| crystal | space group | case | expt. | theory | remark | result |
|---|---|---|---|---|---|---|
| In₃GaP₄ | No. 215 | - | In0.75Ga0.25P (P63mc): band gap = 1.6 eV (nanostructure, 10 K, photoluminescence assigned to band-to-band emission) | DD-RSH-CAM | - | computed band gap 1.54 eV |
| CaLa2Ga3 | P4/mmm | - | - | BLYP | - | energy of formation -0.52 eV/atom |
| BeCdSi₂As₄ | No. 82 | - | - | TASK | doubtful | mean electron mass 0.34 m_e |
| CsCuSe | No. 63 | [100] axis strained uniaxially by -2.4% | - | HSE06 | - | computed band gap 2.78 eV |
| ScIr₂Ga | No. 225 | (110) plane strained biaxially by -2% | - | SevenNet-l3i5 (machine-learned potential) | - | lowest optical phonon at the zone centre (negative if imaginary) 105.8 cm⁻¹ |
| RbAg₃Te₂ | No. 164 | - | - | MACE-MPA-0 (machine-learned potential) | doubtful: it relaxed to a cell whose proportions differ from the given one's by over 8% | lowest optical phonon at the zone centre (negative if imaginary) 27.20 cm⁻¹ |
| Hf₃CO₂ | No. 139 | constrained to the Hf₃CN₂ lattice | - | rSCAN | - | computed band gap 0.00 eV |
| Tl₂AgIrCl₆ | No. 164 | - | - | SCAN | - | mean electron mass 1.06 m_e |
| K₂Ca₂AsP | No. 115 | - | - | HSEsol+SOC | - | computed band gap 1.94 eV |
| Cs₂AuPbF₆ | No. 225 | - | - | HSE06 | - | volume 20.4 Å³/atom |
| Sb₂SnSe₅ | No. 1 | (001) plane strained biaxially by -0.8% | - | SevenNet-l3i5+D3(BJ) (machine-learned potential) | - | energy relative to the unstrained cell 0.270 meV/atom; mean in-plane stress, positive in tension -0.177 GPa |
| FeSi₂ | No. 123 | [001] axis strained uniaxially by +2% | - | rVV10 | without LO-TO splitting | top optical phonon 496 cm-1 |
| Y₃ZnAl₂ | No. 123 | - | - | r2SCAN | - | resistivity times mean free path, ρλ (along c) 31.39 10⁻¹⁶ Ω m² |
| KCuCl₂ | No. 166 | - | - | optB88-vdW | - | volume 34.9 Å³/atom |
| CaSn2N2 | R-3m | - | - | rev-vdW-DF2 | - | hole mass (harmonic mean over directions) 0.377 m_e; shear modulus (Hill average) 26.15 GPa; Young's modulus (Hill average) 65.37 GPa; elastic constant C11 158.6 GPa; elastic constant C12 42.00 GPa |
| Ni₄SnSiO₈ | No. 216 | under 8 GPa | - | r2SCAN | - | lowest optical phonon at the zone centre (negative if imaginary) 150.1 cm⁻¹ |
| MnFe₂Ru | No. 139 | - | - | r2SCAN | - | density of states within about 0.2 eV of the Fermi level 1.462 states/eV per atom; mean Fermi velocity 3.408 10⁵ m/s; shear modulus (Hill average) 154.6 GPa; Young's modulus (Hill average) 398.8 GPa; elastic constant C11 428.2 GPa; elastic constant C12 266.6 GPa |
| Mg3Y | Pm-3m | - | - | PBEsol | - | lowest optical phonon at the zone centre (negative if imaginary) 160.3 cm⁻¹ |
| NbVMo₂ | No. 123 | - | - | HSE06 | - | elastic Debye temperature 356.1 K |
| PbMnF₆ | No. 166 | - | - | r2SCAN | - | largest spin moment on one atom 2.565 μB |
| Sc₂MoO₆ | No. 121 | - | - | r2SCAN | - | energy of formation -3.04 eV/atom |
| rutile-type ZrO2 | P42/mnm | - | ZrO2 (P21/c): band gap = 5.3 eV | HSE06 | - | computed band gap 5.16 eV |
| Mg₂Y₂HgAu₃ | No. 107 | - | - | PET-MAD-S 1.6 (machine-learned potential) | - | bulk modulus 67 GPa |
| Zn₈S₆SeTe | No. 160 | - | - | PBEsol | - | elastic constant C44 26.94 GPa; Poisson's ratio (Hill average) 0.306; longitudinal speed of sound in a polycrystal 4.953 km/s; transverse speed of sound in a polycrystal 2.620 km/s; elastic Debye temperature 318.1 K |
| Rb₂CsTeH | No. 123 | - | - | PBEsol | - | elastic constant C13 3.39 GPa; elastic constant C33 33.47 GPa; elastic constant C44 6.98 GPa; Poisson's ratio (Hill average) 0.211; longitudinal speed of sound in a polycrystal 2.608 km/s; transverse speed of sound in a polycrystal 1.578 km/s |
| chalcopyrite CuAlTe₂ | - | under 1.5 GPa | CuAlTe2 (chalcopyrite, I-42d) at ambient pressure: thermal conductivity = 0.0325 W/(cm K), or 3.25 W/(m K), thermal conductivity = 0.032 W/(cm K) | PET-OMAD-S (machine-learned potential) | - | mean lattice thermal conductivity at 300 K 10.00 W/(m K); lattice thermal conductivity across the c axis at 300 K 10.22 W/(m K); lattice thermal conductivity along the c axis at 300 K 9.566 W/(m K); mean lattice thermal conductivity at 300 K with a single isotope of each element 10.20 W/(m K) |
| Fe₅Al₄Si | No. 123 | - | - | optB88-vdW | - | energy of formation -0.40 eV/atom |
| SnSi₅ | No. 119 | +3% axial strain along [001] at fixed cross-section | - | r2SCAN | - | energy relative to the unstrained cell 8.826 meV/atom; uniaxial stress, positive in tension 4.201 GPa |
| NaAlSn2O6 | R3 | - | - | PBEsol | - | static permittivity 11.0 |
| CaPdF₆ | No. 225 | - | CaPdF6 (R-3): volume = 14.18 Å³/atom (diffraction) | r2SCAN | - | volume 17.8 Å³/atom |
| Mg₂ZrN₂ | No. 164 | -3% axial strain along [0001] at fixed cross-section | - | r2SCAN | - | density of states within about 0.2 eV of the Fermi level 0.222 states/eV per atom; energy relative to the unstrained cell 9.295 meV/atom; uniaxial stress, positive in tension -7.428 GPa |
| In3GaAlN5 | R3m | +3% biaxial strain in the (10-10) plane, other dimensions held | - | PET-OMat-S (machine-learned potential) | - | lowest optical phonon at the zone centre (negative if imaginary) 61.56 cm⁻¹ |